Computed values

ScNi4Cu in F-43m, neutral Sc vacancy, 24-atom cell, from the pure elements by PET-OMAD-S (machine-learned potential) => E_form 4.9 eV
Al₅P₃As₂ in C2, neutral As vacancy, 30-site supercell by DD-r2SCANH => calculated HOMO-LUMO energy gap ΔEHL 1.014 eV, net μ_spin per cell 1 Bohr magnetons, largest single-site spin moment (m_max) 0.065 Bohr magnetons
Sr2YTaO6 in P21/c, V substituting for Ta, 1 in 4 by HSE06 => calculated maximum bandgap in the neighbourhood of the Fermi energy 3.591 eV, calculated HOMO-LUMO energy gap ΔEHL 3.591 eV; vs expt.: undoped Sr2YTaO6 (P21/c): optical gap = 4.7 eV (at room temperature, from the onset of optical absorption)
WMoS₃Se in Cm, 2D sheet, 1L by r2SCAN+D3(BJ)-ATM (remark: doubtful) => electron affinity 4.3 eV
ZrTa₄Nb₃N₈ (zirconium tantalum niobium nitride) in P3m1, substitutional C impurity at the N site (site 7 of 8), 4.17% C-doped by HSE06 => density of states within about 0.4 eV of the Fermi energy 0.193 states/eV per atom
strontium scandate in Cmcm, substitutional Pb impurity at the Sc site, on 1 of 12 sublattice sites by r2SCAN => substitution energy E_sub 7.9 eV
tetrataenite (NiFe), substitutional Pb impurity at the Fe site, on 1 of 16 sublattice sites by r2SCAN+rVV10 (remark: doubtful: it includes the strain energy of another functional's geometry) => substitution energy E_sub 1.9 eV
Ba₂CaSeO₆ (110) in Fm-3m, slab thickness = 11.5 Å by HISS+SOC => electron affinity 2.5 eV
Bi₄Se₂S in R-3m, neutral antisite Se on the Bi sublattice (6-fold site), 28-site supercell by r2SCAN => density of states within about 0.4 eV of the Fermi energy 0.178 states/eV per atom
LuScS₂Br₂, substitutional Te impurity at the Br site (next to 2 Lu) in a sheet, on 1 of 12 sublattice sites by r2SCAN+D3(BJ) (remark: doubtful: it includes the strain energy of another functional's geometry) => substitution energy E_sub 3.0 eV
GdCu₂In intermetallic, (110)-oriented film, thickness ~9 Å, Lu replacing the outermost Gd atoms by PBEsol => density of states within about 0.2 eV of the Fermi energy 0.574 states/eV per atom, spin polarisation near the Fermi level -1.59 %, largest single-site spin moment (m_max) 6.990 Bohr magnetons
Sr₂Au₂Al intermetallic in C2/m by PBEsol => density of states within about 0.4 eV of the Fermi energy 0.633 states/eV per atom
Ag₂In₂S₃Te in C2, substitutional P impurity at the S site (site 2 of 2), on 1 of 12 sublattice sites by PET-OMat-S (machine-learned potential) => substitution energy E_sub 1.3 eV
Y₄RuCu₃ intermetallic in P4/mmm, (110) face, slab thickness = 12.0 Å by BEEF-vdW => density of states within about 0.2 eV of the Fermi energy 0.890 states/eV per atom
Ru₃Pt₂Ni intermetallic in Cm, (010) face, slab thickness = 4.1 Å by HSE06 => magnetic moment per atom 1.0 μB/atom
In₄PAs₃ in Cm by rMS-RPBEl (remark: doubtful: it includes the strain energy of another functional's geometry) => formation energy per atom -0.2 eV/atom